We ran r2SCAN on Zr6CN5 (P-3m1) and found that its mean atomic volume is 12.2 Å³ per atom. We ran PBEsol on orthorhombic Zr2Nb2CN3 (Cmmm, no. 65) and found that its mean atomic volume is 11.4 Å³ per atom. When orthorhombic TaMoGe2Si2 (Amm2, no. 38) is calculated with HSE03, the mean atomic volume is 14.7 Å³ per atom. We ran PBEsol on monoclinic In2AlSbAs2 (Cm, no. 8) and found that its mean atomic volume is 28.2 Å³ per atom. When rhombohedral MgB (R-3m, no. 166) is calculated with HSE06, the mean atomic volume is 12.6 Å³ per atom. We ran optB88-vdW on trigonal NiRu2 (P-3m1, no. 164) and found that its mean atomic volume is 13.0 Å³ per atom. We ran SG4 on Zr2Pt2GaAl (P-6m2) and found that its mean atomic volume is 16.8 Å³ per atom. When tetragonal Hf5AlN4 (I4/m, no. 87) (at 6 GPa) is calculated with r2SCAN+SOC, the mean atomic volume is 12.8 Å³ per atom. When tetragonal V4GaPb (P4/mmm, no. 123) is calculated with r2SCAN, the mean atomic volume is 15.1 Å³ per atom. When trigonal InGa2N3 (P3m1, no. 156) is calculated with SCAN0, the mean atomic volume is 12.5 Å³ per atom. When cubic Rh4Sn3Pb5 (P-43m, no. 215) (-1.2% uniaxial strain along [110]) is calculated with r2SCAN+rVV10+SOC, the mean atomic volume is 22.7 Å³ per atom. We ran LDA on B2 PdIn and found that its mean atomic volume is 16.6 Å³ per atom. We ran r2SCANh on 6H-zinc monosulfide and found that its mean atomic volume is 19.6 Å³ per atom. In the lab, ZnS (8-layer polytype, P63mc) shows a volume of 19.71 Å³/atom (diffraction). When Ta4Nb2C3 (P31m) is calculated with AM05, the mean atomic volume is 13.6 Å³ per atom. When rhombohedral SrLa2PbO6 (R-3, no. 148) is calculated with r2SCAN, the mean atomic volume is 16.7 Å³ per atom. When CsSiO6I (P312) is calculated with HSE06, the mean atomic volume is 15.9 Å³ per atom. When tetragonal Nb5In (P4/mmm, no. 123) is calculated with TM, the mean atomic volume is 18.3 Å³ per atom. We ran r2SCAN on indium monoantimonide-I (+4.5% biaxial strain in the (111) plane) and found that its mean atomic volume is 37.5 Å³ per atom. As measured, unstrained InSb (F-43m) has a volume of 33.98 Å³/atom (diffraction). We ran PBEsol on orthorhombic VZr2CN2 (Imm2, no. 44) and found that its mean atomic volume is 11.0 Å³ per atom. When rhombohedral HfNbGe2 (R-3m, no. 166) is calculated with HSE06, the mean atomic volume is 18.7 Å³ per atom. When rhombohedral KMgZnBO3Cl2 (R3, no. 146) is calculated with SevenNet-l3i5+D3(BJ) (machine-learned potential), the mean atomic volume is 20.9 Å³ per atom. We ran MACE-MPA-0 (machine-learned potential) on TaIrCoAl (R3m) (-2% biaxial strain in the (110) plane) and found that its mean atomic volume is 14.0 Å³ per atom. We ran r2SCAN+rVV10 on rhombohedral FeAsF6 (R-3, no. 148) (remark: not the ground state) and found that its mean atomic volume is 12.7 Å³ per atom. We ran revPBE0 on rhombohedral In7As2Sb5 (R3m, no. 160) and found that its mean atomic volume is 33.6 Å³ per atom.